We ran r²SCAN+rVV10 on CaSbO2Cl (space group P21/m) and found that its E_form is -2.34 eV per atom. As measured, Nd2Si2O7 (P41) has a thermal conductivity of 1.2 W/(m K) (polycrystal, 295 K, steady-state thermoreflectance). We ran Slack's formula on r²SCAN's elastic constants on Nd2Si2O7 (space group C2/m) and found that its κL (Slack, 300 K) is 2.1 W/(m K). We ran r²SCAN on MgZn3O4 (space group Cm) and found that its Debye sound velocity is 3.34 km s⁻¹, its maximum sound velocity over all directions is 6.48 km s⁻¹, its min. single-crystal sound speed (all directions) is 2.89 km s⁻¹, its polycrystalline acoustic impedance is 31.8 MRayl and its Cahill minimum thermal conductivity κ_min at room temperature is 1.10 W/(m K). When the (0 0 1) surface of Ho2Al2Ge3 (space group C2/m) is calculated with r²SCAN, the surface energy is 0.89 J m-2.